Computed values

Within HSE, WMoVCrC₂ [P4mm, #99] is found to have a theoretical E_gap of 0.0 eV.
half-Heusler HfCoBi was studied in sX-LDA, where its theoretical E_gap equals 0.5 eV.
In₄AsSb₃ [P-4m2, #115] was studied in GGA-PBEsol, where its theoretical E_gap equals 0.0 eV.
Within HSE, YPt2Al [R-3m] is found to have a theoretical E_gap of 0.0 eV.
Within TASK, CaV₂O₆ [C2/m, #12] (biaxial ε∥ = -1.5%, (001) plane) is found to have a theoretical E_gap of 3.6 eV.
Experimentally, unstrained ZnTe (F-43m) has a band gap of 2.26 eV (298 K). sphalerite ZnTe (+2.4% axial strain along [110] at fixed cross-section) was studied in SCAN, where its theoretical E_gap equals 1.4 eV.
Within HSE06+D3(BJ), ZrPtSSe₃ [P3m1, #156] (biaxial ε∥ = +0.75%, (0001) plane) is found to have a theoretical E_gap of 0.2 eV.
Within GW (G0W0 from PBEsol), Na₄BaP₂ [R-3m, #166] is found to have a theoretical E_gap of 1.6 eV.
Within HSE, YCo₂Si₂ [I4/mmm, #139] is found to have a theoretical E_gap of 0.0 eV.
CsCaSb [P4/nmm, #129] was studied in HSE, where its theoretical E_gap equals 2.2 eV.
Within HISS, Ca₃NbO₄ [P2/c, #13] (constrained to the Ca₃VO₄ lattice) (remark: doubtful: a missing or small moment may come from starting with too little spin, or none) is found to have a theoretical E_gap of 0.0 eV.
Experimentally, unstrained HfS2 (P-3m1) has a band gap of 2.0 eV (indirect). Within HSE06+D3(BJ), CdI2-type HfS₂ (+1.5% axial strain along [11-20] at fixed cross-section) is found to have a theoretical E_gap of 1.9 eV.
Experiment gives MgZnO2 (alloy, P63mc) a band gap of 4.5 eV (film). Within r²SCAN, MgZnO₂ [P-4m2, #115] (+2% axial strain along [001] at fixed cross-section) is found to have a theoretical E_gap of 2.4 eV.
Within HSE, La2AgAuO6 [Pm] is found to have a theoretical E_gap of 2.5 eV.
thoreaulite (SnTa₂O₆) was studied in HISS+SOC, where its theoretical E_gap equals 3.4 eV.
Within HSE, chalcopyrite CuBSe₂ [I-42d, #122] is found to have a theoretical E_gap of 2.4 eV.
Ga3PAs2 [I-4m2] was studied in PBE0, where its theoretical E_gap equals 2.3 eV.
Ca₄Sc₂Ga₄O₁₃ [I-42m, #121] was studied in HSE, where its theoretical E_gap equals 4.9 eV.
Within GW (G0W0 from r2SCAN), Ge₃Se₂Te [P2₁/m, #11] is found to have a theoretical E_gap of 0.5 eV.
Within HISS, Li3AlGa2O6 [P-31m] is found to have a theoretical E_gap of 7.8 eV.
CaMn2O8 [P-3m1] was studied in HSE06+D3 (remark: doubtful: it relaxed to a cell whose proportions differ from the given one's by over 8%), where its theoretical E_gap equals 3.1 eV.
Experimentally, Mg3CdTe4 (alloy, F-43m) has a band gap of 2.8 eV (film). Within DD-r2SCANH, Mg₃CdTe₄ [P-43m, #215] is found to have a theoretical E_gap of 3.2 eV.
Within HSE, LaRhZnGe₂ [I-4m2, #119] is found to have a theoretical E_gap of 0.0 eV.
Within HSE, TlSrFCl₂ [P2₁/m, #11] is found to have a theoretical E_gap of 5.2 eV.